Calculated properties

## Y2HfZrN2O4 in C2
r2SCAN results
volume per atom: 13.2 Å3/atom

## In5GaSe6 in Cm, No. 8
LDA results
volume per atom: 27.1 Å3/atom

## hexagonal close-packed Al
r2SCAN results
volume per atom: 16.0 Å3/atom
observed: Al (Fm-3m): volume 16.41 Å³/atom (diffraction)

## LiBa2RuO6 in Fm-3m, No. 225
r2SCAN results
volume per atom: 13.1 Å3/atom

## CsWBr6 in R-3m, No. 166
mBEEF results
volume per atom: 36.9 Å3/atom

## NiAlGa in Amm2, No. 38
HSE06 results
volume per atom: 14.9 Å3/atom

## CuTlTe2 in I-42d, No. 122
PBEsol results
volume per atom: 30.6 Å3/atom

## RhNiAs in F-43m, No. 216
PET-OMat-S (machine-learned potential) results
volume per atom: 14.7 Å3/atom
observed: RhNiAs (P4/nmm): volume 12.93 Å³/atom (diffraction)

## SrZn2F6 in C2/m, No. 12, biaxially strained by +2.4% in the (001) plane
r2SCAN results
volume per atom: 15.0 Å3/atom

## ZrSn3Se8 in R-3m
LDA results
volume per atom: 24.8 Å3/atom

## BaIr2BP in I4mm
vdW-DF results
volume per atom: 19.5 Å3/atom

## beta-MgAgSb, biaxially strained by +2.25% in the (100) plane
optB88-vdW results
volume per atom: 23.1 Å3/atom
observed: unstrained MgAgSb (I-4c2): volume 22.27 Å³/atom (diffraction)